{"compound": "PbZnF6", "space_group": "#148", "method": "PBE0+SOC", "remark": "without LO-TO splitting", "maximum zone-center phonon frequency (no LO-TO splitting) [1/cm]": 585}
{"compound": "Al5P2SbAs2", "space_group": "C2", "method": "r²SCAN", "static dielectric constant κ": 10.4}
{"compound": "ZnCd2MgTe4", "space_group": "#160", "method": "MACE-MPA-0 (machine-learned potential)", "V/N [Å³ per atom]": 34.5}
{"compound": "YNbO4 (yttrium niobate)", "space_group": "#12", "measured": "YNbO4 (monoclinic fergusonite, C2/c): band gap 4.55 eV (powder, UV-vis diffuse reflectance)", "method": "HSE", "theoretical smallest direct gap [eV]": 5.437}
{"compound": "CdMg6O7", "space_group": "#166", "method": "GGA-PBEsol", "G_Hill [GPa]": 104.9, "Young's modulus E in the Hill approximation [GPa]": 257.4, "elastic constant C11 [GPa]": 304.5, "elastic constant C12 [GPa]": 84.22, "elastic constant C13 [GPa]": 76.36}
{"compound": "GaAlTa8Ge2", "space_group": "#89", "system": "-2.4% equibiaxial strain in (001)", "method": "GGA-PBEsol", "theoretical Eg [eV]": 0.00}
{"compound": "SnMgAsP", "space_group": "#24", "method": "r²SCAN", "lowest zone-center optical phonon frequency (negative if imaginary) [1/cm]": 79.15, "average high-frequency dielectric constant": 8.886, "n_avg (long-wavelength limit, mean over directions)": 2.981}
{"compound": "Ni2MoW", "space_group": "#6", "method": "MACE-MPA-0 (machine-learned potential)", "V/N [Å³ per atom]": 13.2}
{"compound": "PbCd3STe3", "space_group": "#156", "method": "HSE", "V/N [Å³ per atom]": 35.2}
{"compound": "Zn3CaSeTe3", "space_group": "#160", "system": "at 6 GPa", "method": "r²SCAN", "V/N [Å³ per atom]": 27.2}
{"compound": "wurtzite beryllium sulfide", "space_group": "#186", "system": "-1.5% equibiaxial strain in (11-20)", "method": "SevenNet-l3i5+D3(BJ) (machine-learned potential)", "lowest zone-center optical phonon frequency (negative if imaginary) [1/cm]": 145.1}
{"compound": "Nb2Sc5O12", "space_group": "#12", "system": "biaxially strained by -1.5% in the (100) plane, cell otherwise fixed", "method": "GGA-PBEsol", "lowest zone-center optical phonon frequency (negative if imaginary) [1/cm]": 87.60}
{"compound": "AlAuSSe", "space_group": "#6", "system": "at the lattice parameters of InAlSSe", "method": "r²SCAN+D3(BJ)", "remark": "doubtful: a control may not isolate what it is meant to, or may not be quite as described; without LO-TO splitting", "maximum zone-center phonon frequency (no LO-TO splitting) [1/cm]": 421}
{"compound": "Lu3MgO", "space_group": "#221", "system": "+1% equibiaxial strain in (111)", "method": "r²SCAN", "density of states within about 0.2 eV of the Fermi energy [states/eV per atom]": 0.492, "energy relative to the unstrained structure [meV atom⁻¹]": 2.333, "average in-plane stress (tensile positive) [GPa]": 1.805}
{"compound": "BaTe (barium telluride)", "space_group": "#221", "system": "-1% equibiaxial strain in (001)", "method": "GGA-PBEsol", "energy relative to the unstrained structure [meV atom⁻¹]": 2.352, "average in-plane stress (tensile positive) [GPa]": -0.980}
{"compound": "CdCaSi2N4", "space_group": "#82", "method": "r²SCAN", "lowest zone-center optical phonon frequency (negative if imaginary) [1/cm]": 136.2, "average high-frequency dielectric constant": 5.103, "n_avg (long-wavelength limit, mean over directions)": 2.259, "ne − no": -0.054}
{"compound": "RuTi2Zr2", "space_group": "#166", "method": "LDA (VWN)", "density of states within about 0.2 eV of the Fermi energy [states/eV per atom]": 0.835}
{"compound": "HgSc2Se2Te2", "space_group": "C2", "system": "+1.5% biaxial strain in the (001) plane", "method": "r²SCAN", "V/N [Å³ per atom]": 34.3}
{"compound": "AlInCu2Se4", "space_group": "#82", "system": "-0.75% equibiaxial strain in (001)", "method": "DD-PBE0", "theoretical smallest direct gap [eV]": 1.200}
{"compound": "AlNiGe", "space_group": "#216", "system": "at 4 GPa", "method": "r²SCAN", "lattice parameter a [Å]": 5.539, "mass density [g/cm^3]": 6.187, "mean nearest-neighbour distance [Å]": 2.399, "minimum first-shell coordination distance d_min of Al [Å]": 2.399, "longest Al–neighbour distance in the first coordination sphere [Å]": 2.399, "relative volume variation [%]": -2.716}
{"compound": "Ca3Mg3Ag5Au", "space_group": "Cm", "method": "GGA-PBEsol", "density of states within about 0.4 eV of the Fermi energy [states/eV per atom]": 0.468, "G_Hill [GPa]": 17.81, "Young's modulus E in the Hill approximation [GPa]": 45.40, "maximum zone-centre vibrational frequency of the computational cell [1/cm]": 252.4, "ΔE_mix vs. R-3m CaMgAu2 and R-3m CaMgAg2 [meV atom⁻¹]": -5.175, "polycrystalline Poisson's ratio ν (Hill average)": 0.275}
{"compound": "CoTe5", "space_group": "P2/m", "method": "GGA-PBEsol", "theoretical Eg [eV]": 0.00}
{"compound": "Bi2TeS3", "space_group": "P1", "method": "GGA-PBEsol", "remark": "doubtful", "mh* (harmonic average over directions) [m_0]": 0.341}
{"compound": "SnTe3", "space_group": "P4/mmm", "method": "DFT-LDA", "remark": "doubtful", "density of states within about 0.2 eV of the Fermi energy [states/eV per atom]": 0.513, "mean Fermi velocity ⟨vF⟩ [10⁵ m/s]": 9.470}
{"compound": "NiPt4", "space_group": "#12", "method": "HSE", "remark": "doubtful: the cell isn't fully relaxed", "magnetization M [μ_B/atom]": 0.60}
{"compound": "MgCd2Zn2Te5", "space_group": "Imm2", "method": "TM", "remark": "doubtful: it includes the strain energy of another functional's geometry", "ΔHf [eV per atom]": -0.42}
{"compound": "TiAg2BaF8", "space_group": "#10", "system": "+1.5% equibiaxial strain in (100)", "method": "HSE", "theoretical smallest direct gap [eV]": 3.936}
{"compound": "Zn5Se4Te", "space_group": "#160", "method": "r²SCAN", "mass density [g/cm^3]": 5.360, "mean nearest-neighbour distance [Å]": 2.467, "lattice parameter a [Å]": 4.073, "lattice parameter c [Å]": 49.84, "mean distance between the zinc site and the 4 closest atoms [Å]": 2.495}
{"compound": "tetragonal hafnia", "system": "uniaxially strained by +2% along [110]", "measured": "unstrained HfO2 (phase not stated): density 10.2 g/cm³", "method": "r²SCAN", "lattice parameter a [Å]": 3.604, "lattice parameter c [Å]": 5.188, "mass density [g/cm^3]": 10.38, "mean nearest-neighbour distance [Å]": 2.066, "minimum first-shell coordination distance d_min of Hf [Å]": 2.066, "longest Hf–neighbour distance in the first coordination sphere [Å]": 2.066}
{"compound": "HfAg3NaS4", "space_group": "#215", "system": "applied [001]–[110] shear of +3.38%", "method": "r²SCAN", "static dielectric constant κ": 6.8}
{"compound": "Cs2ScCl5", "space_group": "P4/mmm", "method": "HSE", "theoretical Eg [eV]": 5.06}
{"compound": "Hg3BeS2Se2", "space_group": "#42", "system": "+1% equibiaxial strain in (001)", "method": "TM", "V/N [Å³ per atom]": 23.9}